1. TiGaSi [No. 63], -0.8% uniaxial strain parallel to [010]: CHGNet 0.3.0 (machine-learned potential) volume 15.3 A^3/atom
2. NaBiSTe [No. 160]: PET-OMAD-S (machine-learned potential) volume 27.6 A^3/atom
3. Y<sub>3</sub>RhIn<sub>2</sub>Al<sub>3</sub> [No. 189]: SevenNet-l3i5 (machine-learned potential) volume 21.9 A^3/atom
4. SrCuSn [P4/nmm]: HSE06 volume 26.3 A^3/atom
5. InTa<sub>3</sub>B<sub>8</sub> [No. 191]: r2SCAN volume 10.6 A^3/atom
6. Cd3MgSSe3 [Pm]: LDA volume 26.0 A^3/atom
7. TiCrNiAl [F-43m]: AM05 volume 12.7 A^3/atom
8. LiAg<sub>3</sub>In<sub>2</sub>Cl<sub>6</sub> [No. 5]: r2SCAN volume 24.9 A^3/atom
9. In<sub>2</sub>AuSn<sub>2</sub> [No. 156]: r2SCAN volume 26.2 A^3/atom
10. MgZn<sub>2</sub>SSe<sub>2</sub> [No. 71]: r2SCAN volume 18.5 A^3/atom
11. RhAgTe4 [P2/m]: AM05 volume 25.5 A^3/atom
12. MgCu<sub>2</sub>SnSeTe<sub>3</sub> [No. 8]: HSE06 volume 28.6 A^3/atom
13. In3Ga2P2Sb3 [R3m], -0.5% uniaxial strain along [0001]: PBEsol volume 28.4 A^3/atom
14. La2LiCuZn4 [Amm2]: PBEsol volume 18.8 A^3/atom
15. InSb<sub>2</sub>GaAlAs<sub>5</sub> [No. 8]: LDA volume 26.1 A^3/atom
16. NaBi<sub>2</sub> [No. 227]: MACE-MPA-0 (machine-learned potential) volume 34.1 A^3/atom
17. K3InI4 [I4/mmm], +1% uniaxial strain along [100]: LDA volume 39.7 A^3/atom
18. Ti<sub>2</sub>ZnGa<sub>3</sub> [No. 166]: r2SCAN volume 15.1 A^3/atom
19. Si5C3Ge2 [I-4m2], -0.8% biaxial strain in the (001) plane: PET-OMAD-S (machine-learned potential) volume 13.8 A^3/atom
20. HfTi<sub>3</sub>Mo<sub>2</sub>Pt<sub>2</sub> [No. 107], +2.4% (110) biaxial strain: HSE06 volume 16.6 A^3/atom
21. Zn2CdTe3 [Cmc21]: SOGGA11-X volume 31.4 A^3/atom
22. Zr<sub>3</sub>TiNb<sub>2</sub>N<sub>6</sub> [No. 12]: PBEsol volume 11.0 A^3/atom
23. CaLu2Au3 [P4/mmm]: PBEsol volume 21.7 A^3/atom
24. SrLaRu<sub>2</sub>Sn<sub>2</sub> [No. 99]: LDA volume 24.2 A^3/atom
25. LaBN2 [R-3m], -2.25% biaxial strain in the (10-10) plane: PET-MAD-S 1.6 (machine-learned potential) volume 16.2 A^3/atom [experimental value: unstrained LaBN2 (P-1): volume = 12.64 Å³/atom (diffraction)]
26. Zr3SeS5 [R3], -1% biaxial strain in the (0001) plane: LDA volume 21.1 A^3/atom
27. Na<sub>2</sub>InSbBr<sub>6</sub> [No. 146]: PBEsol volume 32.7 A^3/atom
28. W<sub>2</sub>InGaO<sub>8</sub> [No. 44]: HSE06 volume 11.3 A^3/atom
29. Ba<sub>3</sub>SiO [No. 74]: BEEF-vdW volume 31.4 A^3/atom
30. Sr<sub>2</sub>AuP [No. 166]: PBEsol+D3 (remark: doubtful: it relaxed to a cell whose proportions differ from the given one's by over 8%) volume 29.2 A^3/atom
31. SrLiSb [No. 187]: PET-OMat-S (machine-learned potential) volume 29.1 A^3/atom [experimental value: SrLiSb (Pnma): volume = 27.29 Å³/atom (diffraction)]
32. TaNb5S6 [P-31m], +1% biaxial strain in the (0001) plane: TM volume 15.5 A^3/atom